[WC] CoZn (space group P-6m2), (0001) plane strained biaxially by +1.5%: total magnetic moment per atom = 0.62 μB/atom
[DFT-PBE] monoclinic Fe3Se4 (space group C2/m), magnetic moments reversed on every other (010) plane: total magnetic moment per atom = 0.00 μB/atom [experiment: Fe3Se4 (C2/m): saturation moment per atom = 0.1671 μB (powder, experimental value quoted from Tewari 2020)]
[DFT-PBE] Co2RhNiP2 (space group P-62m), at 5 GPa: total magnetic moment per atom = 0.09 μB/atom
[DFT-PBEsol] cubic CoZrF6 (space group Fm-3m): total magnetic moment per atom = 0.38 μB/atom
[DFT-r2SCAN] Na2Mn3RuO8 (space group P63mc): total magnetic moment per atom = 1.07 μB/atom
[DFT (LDA)] α-NiS (space group P63/mmc), on the lattice of NiAs: total magnetic moment per atom = 0.00 μB/atom
[DFT-PBE] Fe2Co4InAl (space group R-3m): total magnetic moment per atom = 1.26 μB/atom
[DFT-PBE] Ba7Cr2Al2Ge9 (space group Fmm2): total magnetic moment per atom = 0.37 μB/atom
[WC] ScCoO3 (space group P4mm), at 3 GPa: total magnetic moment per atom = 0.38 μB/atom
[DFT-PBEsol] Mn6MgInC2 (space group Fm-3m), spins ferromagnetic: total magnetic moment per atom = 0.95 μB/atom
[PBE+U] Gd3Si2O8Br (space group Ima2): total magnetic moment per atom = 1.50 μB/atom
[DFT (LDA)] Sr2TiMnS6 (space group Fm-3m): total magnetic moment per atom = 0.28 μB/atom
[PBE+D3(BJ)] CuScAsCl (space group R3m): total magnetic moment per atom = 0.14 μB/atom
[DFT-r2SCAN] MnCrF5 (space group C2/c): total magnetic moment per atom = 1.14 μB/atom
[DFT-PBEsol] Pb2FeNbO6 (space group Pmm2): total magnetic moment per atom = 0.50 μB/atom
[PBE+U] Pt2FeVO6 (space group C2/c): total magnetic moment per atom = 0.00 μB/atom
[DFT (LDA)] Ru3Co (space group Imm2): total magnetic moment per atom = 0.00 μB/atom
[WC] CoMoSi4 (space group Cmmm): total magnetic moment per atom = 0.14 μB/atom
[DFT-r2SCAN] VO2 (space group P42/mnm), in the TaO2 lattice: total magnetic moment per atom = 0.33 μB/atom
[DFT-HSE06] MgCr2S4 (space group Fd-3m), at 5 GPa: total magnetic moment per atom = 0.86 μB/atom
[AM05] CuNiCl4 (space group Cmmm) (remark: doubtful: it relaxed to a cell whose proportions differ from the given one's by over 8%): total magnetic moment per atom = 0.18 μB/atom
[PBE+U] Na3V3CrO8 (space group C2/m): total magnetic moment per atom = 0.13 μB/atom
[DFT-PBE] WReSe4 (space group P-6m2): total magnetic moment per atom = 0.02 μB/atom
[DFT-PBE] Na2Ti2Sb2O (space group I4/mmm), (110) plane strained biaxially by +1.2%: total magnetic moment per atom = 0.06 μB/atom
[DFT-r2SCAN] Sr3PdVO6 (space group R-3c): total magnetic moment per atom = 0.00 μB/atom
[DFT-PBE] Cu2CoAl (space group P-3m1), +1.5% [0001] uniaxial strain: total magnetic moment per atom = 0.00 μB/atom
[PW91] NaLiTiCoO4 (space group Cm), +4.5% shear strain between [001] and [010]: total magnetic moment per atom = 0.38 μB/atom
[DFT-r2SCAN] Li2CoCuO4 (space group I-4m2): total magnetic moment per atom = 0.30 μB/atom
[DFT-PBE] L12-ordered PdFe3: total magnetic moment per atom = 2.16 μB/atom
[DFT-PBE] V3CrO8 (space group Immm): total magnetic moment per atom = 0.42 μB/atom
[DFT-PBE] CoAg2Al (space group P3m1), at 10 GPa: total magnetic moment per atom = 0.19 μB/atom
[RPBE] FeB (space group Pnma): total magnetic moment per atom = 0.57 μB/atom [experiment: saturation moment per atom = 0.549 μB (powder, magnetometry)]